Simulation summary

compound; symmetry; system; theory; remark; result; experiment
CdSnSiGeO7; P1, #1; -; PBEsol; doubtful; reciprocal of the direction-averaged inverse hole effective mass 2.225 mₑ; -
SnPbSSe; -; neutral S-on-Se antisite in a sheet, 36-atom cell, from the pure elements; PET-MAD-S 1.6 (machine-learned potential); -; defect formation enthalpy ΔH_f -0.14 eV; -
InGa2Al2As5; Cm; (010) surface, 4.1 Å film; HSE06; -; calculated electronic band gap 2.39 eV; -
Ga3PAs2; Pmn21, #31; (100)-oriented surface, 4.0 Å thin film; PBEsol; -; surface energy γ 0.60 J m⁻²; -
Ti4AlC2Sb; P-6m2; Ga substituting for Al, 1 in 4; PET-OMat-S (machine-learned potential); -; substitutional energy -0.21 eV; -
A15 Nb3Au; -; -; LDA; -; volume per atom 16.9 Å³ per atom; volume = 17.56 Å³/atom (diffraction)
H2CdO2; P-3m1, #164; neutral vacancy on the O sublattice, biaxially strained by -1.6% in the (0001) plane (ordered-cell indices), supercell of 45 atoms; PBE+D3(BJ); -; "average nearest-neighbor outward relaxation at the defect site -1.223 Å; maximum displacement of a host atom from its unrelaxed position 1.223 Å"; -
FeNiO2; P4/mmm, #123; -; revTPSS; -; highest spin moment of any atom 3.752 Bohr magnetons; -
SnSi5; Cm; C substituting for Sn, 1 in 5; PBEsol; -; "calculated largest spacing between adjacent energy levels near the Fermi level 0.284 eV; calculated electronic gap between occupied and empty levels 0.284 eV"; -
InP; P4/nmm; sheet, 1 layer; PBE+D3(BJ); -; enthalpy of formation 0.36 eV atom⁻¹; -
ferroelectric orthorhombic ZrO2; -; -; rigid-ion Morse (force field); -; volume per atom 11.4 Å³ per atom; volume = 11.28 Å³/atom (diffraction)
AlN; -; slab cut parallel to the (001) plane, thickness of about 8 Å, with substitution of the outermost Al by In; revPBE; -; E_vac − E_VBM 1.65 eV; -
Cd3S2Se; P3m1, #156; neutral S self-interstitial, 36 atoms per supercell, pure elements as reference; PBEsol+D3; -; defect formation enthalpy ΔH_f 1.19 eV; -
MgCr2O4; Fd-3m; -; mBJ; not the ground state; highest spin moment of any atom 2.753 Bohr magnetons; ordered moment = 2.63 μB (for Cr, 4.2 K)
FeCo2Ni2; C2/m; (100) surface, 3.5 Å film; PBEsol; -; "mean distance to the closest neighbouring atom 2.348 Å; slab thickness between the outermost nuclei 2.594 Å; closest atom–atom distance 2.336 Å"; -
fergusonite YNbO4; C2/c; Ti substituting for Nb, 1 in 4; PBEsol; doubtful: the moment doesn't fit the electron count, so bands are partly filled on this k-mesh; "total magnetic moment per cell 0.875 Bohr magnetons; highest spin moment of any atom 0.124 Bohr magnetons"; -
ordered AlAs0.75P0.25; P-43m, #215; -; PBE; -; max. Γ phonon freq. (computed cell) 384.8 cm-1; -
rock-salt SiC; -; (001)-oriented surface, 8.1 Å thin film; PBE; -; surface energy γ 1.32 J m⁻²; SiC (hexagonal, P63mc): mean surface energy = 3 J/m²
Ba2LaTaO6; C2/m, #12; -; PBEsol; -; volume per atom 15.8 Å³ per atom; -
tetradymite-type Bi2Se2Te; -; 2D sheet, 3-layer-thick film; PBE+D3(BJ); -; E_vac − E_VBM 5.46 eV; -
NbW4; I4/mmm; neutral W vacancy (next to 8 W), 25-atom cell, W-rich; PET-OMAD-S (machine-learned potential); -; defect formation enthalpy ΔH_f 3.88 eV; -
MgO; -; slab cut parallel to the (001) plane, thickness of about 8 Å, with substitution of the outermost Mg by Cd; LDA; -; E_vac − E_VBM 3.21 eV; -
Hf2ZrS3Se3; -; 2D sheet; r2SCAN; -; E_vac − E_VBM 6.13 eV; -
LaScNb2O8; I-4; -; SevenNet-l3i5+D3(BJ) (machine-learned potential); -; enthalpy of formation -3.03 eV atom⁻¹; -
Hf2ZrSe6; P-31m, #162; 2D sheet, 1L; HSE06@PBE; -; calculated electronic band gap 1.26 eV; -
GaAl2As3; Immm, #71; (001)-oriented surface, 5.6 Å thin film; PBEsol; -; surface energy γ 1.07 J m⁻²; -
Au; Im-3m, #229; substitutional Cd, 1 of 32 replaced; PBE; doubtful; density of states within about 0.4 eV of the Fermi energy 0.294 states/eV per atom; -
Cd2PI; R3m, #160; (11-20)-oriented surface, 4.3 Å thin film; PBE+D3; -; conduction band minimum below the vacuum level 3.21 eV; -
Fe3Co2Ni; P4/mmm, #123; (110)-oriented surface, 4.1 Å thin film; PBE; -; net magnetic moment μ 2.14 μB/atom; -
SnSiO4; Cmmm; (010) surface, 12.9 Å film; PBEsol; -; calculated electronic band gap 1.49 eV; -
W2Se3S; -; As substituting for S in a sheet, 16.7% As; LDA; doubtful; E_vac − E_F 5.13 eV; -
Ga2Al2P3As; Cm, #8; (010)-oriented surface, 9.8 Å thin film; r2SCAN; -; calculated electronic band gap 1.26 eV; -